Calculated properties

Calculations on chalcopyrite ZnSnP2 (space group I-42d) (-0.8% uniaxial strain along [001]) with DFT-r2SCAN yield an energy difference ΔE with respect to the unstrained lattice of 0.350 meV/atom and a longitudinal stress in uniaxial tension (+) or compression (−) of -0.620 GPa.

Calculations on trigonal In2GaAsSb2 (space group No. 156) with SevenNet-0+D3(BJ) (machine-learned potential) yield a formation energy from the elements of -0.09 eV per atom.

With DFT-r2SCAN, we obtain for monoclinic NbAs2 (space group No. 12) a shortest bond length from As to its first coordination sphere of 2.444 Å and a longest As bond length in the first coordination shell of 3.064 Å.

Calculations on trigonal LaYGa2Al2 (space group No. 164) with HSEsol yield a calculated energy band gap of 0.00 eV.

With DFT-PBEsol, we obtain for orthorhombic TaZrWSi6 (space group No. 42) a formation energy from the elements of -0.46 eV per atom.

Calculations on tetragonal Hf4Ru (space group No. 87) with PET-MAD-S 1.6 (machine-learned potential) yield a formation energy from the elements of -0.31 eV per atom.

With DFT-r2SCAN, we obtain for monoclinic FeCdSn2SbAs3 (space group No. 8) (remark: not the ground state) a D(E) averaged from about 0.2 eV below to about 0.2 eV above EF of 0.112 states/eV per atom, a spin polarization near EF of 9.22 % and a largest atomic spin magnetic moment of 3.259 μ_B.

With DFT-r2SCAN, we obtain for Ruddlesden-Popper Sr2MnO4 (+2.4% (100) biaxial strain) (remark: not the ground state) a minimum optical phonon frequency ω_min at the Γ point (imaginary modes negative) of -158.5 cm⁻¹.

Calculations on rhombohedral Pd3In2S2 (space group No. 166) with PET-OMAD-S (machine-learned potential) yield a bulk modulus B0 of 81 GPa.

With TPSSh, we obtain for trigonal Ca3N2 (space group No. 164) (-1.2% (10-10) biaxial strain) a calculated energy band gap of 2.37 eV. Experimentally, unstrained Ca3N2 (α, anti-bixbyite, Ia-3) has a band gap of 1.55 eV.

With DFT-HSE06, we obtain for monoclinic NbWTiC3 (space group No. 8) (remark: doubtful: it includes the strain energy of another functional's geometry) a formation energy from the elements of -0.19 eV per atom.

With mTASK, we obtain for tetragonal AgAlGeO4 (space group No. 82) an effective mass of electrons of 0.45 m₀.

Calculations on orthorhombic HfTiPd2W2 (space group No. 44) (uniaxially strained by +2.25% along [010], zero transverse strain) with DFT-PBEsol (remark: without LO-TO splitting) yield a highest phonon wavenumber at q = 0 (without LO–TO splitting) of 278 cm⁻¹.

With SevenNet-0 (machine-learned potential), we obtain for rhombohedral Li2Hg2PSb (space group No. 160) (remark: doubtful: it relaxed to a cell whose proportions differ from the given one's by over 8%) a minimum optical phonon frequency ω_min at the Γ point (imaginary modes negative) of 29.81 cm⁻¹.

With DFT-PBEsol, we obtain for MgCdHg2Te4 (space group Pm) a minimum optical phonon frequency ω_min at the Γ point (imaginary modes negative) of 18.51 cm⁻¹.

Calculations on monoclinic W5Ru3 (space group No. 6) (lattice parameters set to W5Mo3 values) with DFT-r2SCAN yield a nearest-neighbor distance averaged over all atoms of 2.567 Å and an average Ru-site bond length (first coordination sphere) of 2.896 Å.

Calculations on tetragonal Mn2AgAl3 (space group No. 123) with DFT-HSE06 yield a D(E) averaged from about 0.4 eV below to about 0.4 eV above EF of 0.292 states/eV per atom, a spin polarization near EF of -25.62 % and a largest atomic spin magnetic moment of 3.797 μ_B.

With SevenNet-0 (machine-learned potential), we obtain for YTl2BiSe3S (space group Pm) a GH of 14.51 GPa, a Young's modulus (Voigt–Reuss–Hill average) of 38.18 GPa, a maximum zone-centre phonon frequency ω_max of the modelled cell of 201.9 cm⁻¹, a mixing energy relative to YTl2BiS4 and YTl2BiSe4 in the P2/m structure of -3.345 meV/atom, a Poisson's ratio νH in the Hill approximation of 0.316 and a longitudinal sound speed in the polycrystalline material of 2.803 km s⁻¹.

With PET-OMAD-S (machine-learned potential), we obtain for Pt6CdAg3 (space group Pm) (+0.75% biaxial strain in the (010) plane) a minimum optical phonon frequency ω_min at the Γ point (imaginary modes negative) of 32.63 cm⁻¹.

Calculations on monoclinic Cu2GeS3 (space group No. 9) (+0.5% (010) biaxial strain) with DFT-r2SCAN yield a mean atomic volume of 18.4 A^3/atom.

Calculations on trigonal YPd2ZnGa2 (space group No. 164) with DFT-r2SCAN yield a c-axis resistivity–mean free path product of 18.55 10⁻¹⁶ Ω m².

Calculations on orthorhombic In3GaSb4 (space group No. 25) with DFT-PBEsol yield a Debye temperature from elastic wave velocities of 202.5 K.

Calculations on MoIr3 (space group P63/mmc) with DFT (LDA) yield a mean atomic volume of 14.0 A^3/atom. As measured, it has a volume of 14.29 Å³/atom (diffraction).

Calculations on cubic CoIn (space group No. 221) with DFT-PBEsol yield a formation energy from the elements of 0.12 eV per atom.